{"compound": "MoRu2Al", "space_group": "Fm-3m", "method": "DFT (LDA)", "V/N [A^3/atom]": 13.6}
{"compound": "zinc germanium nitride (ZnGeN2)", "space_group": "R-3m", "method": "PET-OMat-S (machine-learned potential)", "second-order elastic constant C44 [GPa]": 23.33, "VRH Poisson's ratio": 0.341, "polycrystalline longitudinal sound velocity [km/s]": 6.377, "transverse wave speed cT in a polycrystalline solid [km/s]": 3.131, "θD from the mean sound velocity [K]": 488.3}
{"compound": "Cd2Zn", "space_group": "I4/mmm", "method": "DFT-PBEsol", "electronic density of states near the Fermi level (within about 0.2 eV) [states/eV per atom]": 0.356, "mean Fermi speed [10⁵ m/s]": 12.92}
{"compound": "NbSSe", "system": "2D form", "method": "DFT-r2SCAN", "remark": "doubtful", "work function φ [eV]": 5.96}
{"compound": "Cr3Mn3Ag4O12", "space_group": "F222", "method": "DFT-r2SCAN", "total magnetic moment per atom [μ_B/atom]": 0.96}
{"compound": "PbSbAsO6", "space_group": "P-31c", "system": "(0001) in-plane biaxial strain of +1.2%", "method": "DFT (LDA)", "directionally averaged hole effective mass (harmonic mean) [mₑ]": 0.664, "ΔE vs. the undeformed cell [meV atom⁻¹]": 3.540, "mean in-plane stress σ∥ (positive = tensile) [GPa]": 3.521}
{"compound": "ε-indium monoselenide", "method": "PBE0", "calculated min. direct gap [eV]": 1.598, "experimental value": "band gap = 1.31 eV (4 K, near-band-edge photoluminescence peak)"}
{"compound": "NiAs-type platinum monobismuthide", "system": "under 1.5 GPa", "method": "DFT-PBEsol", "electronic density of states near the Fermi level (within about 0.2 eV) [states/eV per atom]": 0.457, "mean Fermi speed [10⁵ m/s]": 9.031}
{"compound": "LiAgIn2S4", "space_group": "I-4", "method": "WC", "electron effective mass [mₑ]": 0.18}
{"compound": "BaCaHfZrO6", "space_group": "I-4", "method": "DFT (LDA)", "calculated min. direct gap [eV]": 3.794}
{"compound": "Y4Sc3InN8", "space_group": "P2/m", "method": "DFT-PBEsol", "unit-cell parameter a [Å]": 5.728, "b-axis length [Å]": 3.325, "cell parameter along the c axis [Å]": 10.99, "mass per unit volume [g/cm^3]": 5.766, "mean nearest-neighbour (NN) spacing [Å]": 2.311, "angle between the a and c axes of the conventional cell [°]": 99.37}
{"compound": "PbB2CGe", "space_group": "Ima2", "system": "under 12 GPa", "method": "DFT-PBEsol", "unit-cell parameter a [Å]": 7.835, "b-axis length [Å]": 6.342, "cell parameter along the c axis [Å]": 5.499, "mass per unit volume [g/cm^3]": 7.620, "mean nearest-neighbour (NN) spacing [Å]": 1.836, "min. Ge–1NN distance [Å]": 1.961}
{"compound": "MoV3O8", "space_group": "Cm", "system": "under 6 GPa", "method": "DFT-r2SCAN", "electronic density of states near the Fermi level (within about 0.4 eV) [states/eV per atom]": 0.362}
{"compound": "fcc antimony", "space_group": "Fm-3m", "method": "vdW-DF-C09", "electronic density of states near the Fermi level (within about 0.2 eV) [states/eV per atom]": 0.703, "mean Fermi speed [10⁵ m/s]": 13.61}
{"compound": "ZrTiN", "space_group": "Cmmm", "system": "+1% uniaxial strain along [010]", "method": "DFT (LDA)", "electronic density of states near the Fermi level (within about 0.2 eV) [states/eV per atom]": 0.574}
{"compound": "Al3Sn", "space_group": "C2/m", "method": "DFT-PBEsol", "mass per unit volume [g/cm^3]": 4.293, "mean nearest-neighbour (NN) spacing [Å]": 2.859, "unit-cell parameter a [Å]": 5.201, "b-axis length [Å]": 3.123, "cell parameter along the c axis [Å]": 9.796, "angle between the a and c axes of the conventional cell [°]": 103.9}
{"compound": "HfZr2TiO8", "space_group": "C222", "method": "DFT-PBEsol", "E_form [eV/atom]": -3.39}
{"compound": "sodium lanthanum sulfide (NaLaS2)", "space_group": "I4_1/amd", "system": "initial structure: Fdd2", "method": "SevenNet-0+D3(BJ) (machine-learned potential)", "E_form [eV/atom]": -1.98}
{"compound": "Se", "space_group": "Pbam", "method": "DFT (LDA)", "remark": "doubtful: it includes the strain energy of another functional's geometry", "energy per atom referenced to the C2/m structure [meV atom⁻¹]": 40.75}
{"compound": "RuIr", "space_group": "R-3m", "method": "DFT-PBEsol", "V/N [A^3/atom]": 13.7}
{"compound": "In3AlGaP5", "space_group": "Cm", "method": "DFT-PBEsol", "mean distance between the phosphorus site and the 4 closest atoms [Å]": 2.472}
{"compound": "magnesium chromite (MgCr2O4)", "space_group": "I4_1/amd", "system": "(001) in-plane biaxial strain of +3%", "method": "rigid-ion Morse (force field)", "V/N [A^3/atom]": 10.8, "experimental value": "unstrained MgCr2O4 (I41/amd): volume = 10.31 Å³/atom (diffraction)"}
{"compound": "GaAl3P2As2", "space_group": "Pm", "system": "+1.6% strain applied along the [001] axis", "method": "GFN1-xTB (tight binding)", "V/N [A^3/atom]": 21.9}
{"compound": "germania (GeO2)", "space_group": "R32", "method": "DFT-PBE", "B0 [GPa]": 41, "experimental value": "GeO2 (amorphous): bulk modulus = 23.9 GPa"}